Simulation summary

At the PBE+D3(BJ) level, hexagonal MoReS2Te2 [P-6m2] shows a volume per atom of 21 A^3/atom. At the DFT (PBE) level, SrZrGaSb [Amm2] (-2% uniaxial strain along [100]) shows a volume per atom of 28 A^3/atom. At the SevenNet-0 (machine-learned potential) level, tetragonal CoZrP2 [P4/nmm] shows a volume per atom of 14 A^3/atom. At the PET-OMAD-S (machine-learned potential) level, rhombohedral WSn3S8 [R-3m] (under biaxial strain of -0.8% in the (0001) plane) shows a volume per atom of 23 A^3/atom. According to WC, TiSi [Cmmm] has a volume per atom of 14 A^3/atom. According to DFT (PBEsol), cubic K2LiBiI6 [Fm-3m] has a volume per atom of 41 A^3/atom. At the DFT (PBEsol) level, trigonal Bi2AlN3 [P-3m1] (3 GPa) shows a volume per atom of 14 A^3/atom. At the DFT (PBEsol) level, rhombohedral ordered In0.5Ga0.5P [R-3m] shows a volume per atom of 18 A^3/atom. According to SCAN, hexagonal NaLiO [P63/mmc] has a volume per atom of 10 A^3/atom. At the PET-OMat-S (machine-learned potential) level, Ta3WMo3 [R3m] (-1.5% biaxial strain in the (0001) plane) shows a volume per atom of 17 A^3/atom. At the DFT-LDA level, cadmium germanium phosphide chalcopyrite shows a volume per atom of 22 A^3/atom. In experiments on it, the volume is 22.15 Å³/atom (diffraction). At the SevenNet-0 (machine-learned potential) level, cubic ordered Cd0.75Zn0.25Te [P-43m] shows a volume per atom of 35 A^3/atom.